{"compound": "Ti2HfO5", "space_group": "Cm", "system": "+2.4% biaxial strain in the (001) plane", "method": "GGA-PBE", "remark": "doubtful: it includes the strain energy of another functional's geometry", "energy relative to the unstrained cell [meV/atom]": 0.869}
{"compound": "WSTe", "space_group": "P-3m1", "system": "-0.75% biaxial strain in the (0001) plane", "method": "PBE+D3(BJ)", "strain normal to the (0001) plane [%]": 0.284}
{"compound": "TlIn", "space_group": "R-3m", "method": "LDA", "density of states within about 0.2 eV of the Fermi level [states/eV per atom]": 0.442, "mean Fermi velocity [10⁵ m/s]": 12.36}
{"compound": "δ-titanium hydride", "system": "(110) biaxial strain, ε = -2.25%", "method": "GGA-PBEsol", "density of states within about 0.2 eV of the Fermi level [states/eV per atom]": 0.448, "mean in-plane stress, positive in tension [GPa]": -2.813}
{"compound": "rhombohedral potassium niobate", "space_group": "R3m, rhombohedral", "method": "PW91", "lowest optical phonon at the zone centre (negative if imaginary) [cm⁻¹]": 178.9}
{"compound": "bismuth", "space_group": "Fm3̄m, cubic", "method": "GGA-PBEsol", "remark": "doubtful", "volume [Å³/atom]": 30, "experimental value": "Bi (R-3m): volume = 35.39 Å³/atom (diffraction)"}
{"compound": "SnPtS₃Se", "system": "two-dimensional crystal, +6% uniaxial strain along the shortest lattice vector", "method": "PBE0@PBE", "remark": "doubtful", "ionization energy [eV]": 7.3}
{"compound": "Na₂HCl", "space_group": "R3̄m, rhombohedral", "system": "ε_biax = +1% in the (101̄0) plane, all other strains zero", "method": "PET-OMat-S+D3(BJ) (machine-learned potential)", "remark": "without LO-TO splitting", "highest zone-center phonon frequency [cm-1]": 676}